DFT results

As measured, Pt (Fm-3m) has a Poisson's ratio of 0.39. As measured, Pt (face-centered cubic, Fm-3m) has a Young's modulus of 171 GPa. As measured, Pt (phase not stated) has a shear modulus of 61 GPa (78 K, wire, torsional oscillation). When hcp platinum is calculated with GFN1-xTB (tight binding) (remark: doubtful: it relaxed to a cell whose proportions differ from the given one's by over 8%), the shear modulus (Hill average) is 30.24 GPa, the Young's modulus (Hill average) is 85.07 GPa, the energy relative to the fcc structure is -31.19 meV/atom and the Poisson's ratio (Hill average) is 0.407.
When alpha-strontium metasilicate [C2/c] is calculated with r2SCAN (remark: doubtful), the hole mass (harmonic mean over directions) is 4.255 m_e.
When scandium tantalum iron germanide (ScTaFeGe$_2$) [C2/m] (keeping the ScZrFeGe$_2$ lattice) is calculated with PBEsol, the bulk modulus is 116 GPa.
When WRh3 [P63/mmc] is calculated with PBEsol, the density of states within about 0.2 eV of the Fermi level is 0.737 states/eV per atom, the shear modulus (Hill average) is 158.7 GPa, the Young's modulus (Hill average) is 408.8 GPa, the elastic constant C11 is 536.8 GPa, the elastic constant C12 is 194.8 GPa and the elastic constant C13 is 211.1 GPa.
We ran r2SCAN-L on the Mo-Ga compound MoGa [Pnma] and found that its energy of formation is 0.1 eV per atom.
When indium gallium fluoride (InGaF$_6$) [R$\bar{3}$] is calculated with r2SCAN, the volume is 13 Å³ per atom.
We ran BEEF-vdW on lead nickel oxide (Pb$_3$Ni$_2$O$_5$) [Cmmm] (remark: doubtful: it includes the strain energy of another functional's geometry) and found that its energy of formation is -0.9 eV per atom.
When BaLaMn2S5 [P4/mmm] (at 2 GPa) is calculated with PBEsol, the net moment is 0.9 μB per atom.
When CsCuF6 [R-3] is calculated with AM05 (remark: doubtful: the cell may not be fully relaxed), the calculated band gap is 0.7 eV.
In experiments on FeZn13 (C2/m), the volume is 14.66 Å³/atom (293 K, diffraction). When FeZn13 [C2/m] is calculated with r2SCAN, the volume is 14 Å³ per atom.
When potassium manganese nickel fluoride (KMnNiF$_6$) [Imma] is calculated with r2SCAN, the largest spin moment on one atom is 3.780 μB.
When Lu$_3$O$_4$At [P4/mmm] is calculated with PBEsol (remark: doubtful), the mean electron mass is 0.75 electron masses.
When barium strontium oxide (BaSr$_3$O$_8$) [Pmm2] (under +1.12% shear between [001] and [100]) is calculated with HSE06, the calculated smallest direct gap is 4.588 eV and the median energy of the optical transitions is 11.48 eV.
We ran SevenNet-l3i5 (machine-learned potential) on UPdZn4 [F-43m] and found that its lowest optical phonon at the zone centre (negative if imaginary) is 40.90 cm⁻¹.
When Ge$_4$H$_8$N$_2$S$_2$ [C2/c] is calculated with HSE06, the calculated smallest direct gap is 3.894 eV and the hole mass (harmonic mean over directions) is 2.296 m_e.
When TeSeO$_4$ [Ima2] (biaxially strained by -1.5% in the (100) plane) is calculated with HSE06, the calculated smallest direct gap is 4.185 eV.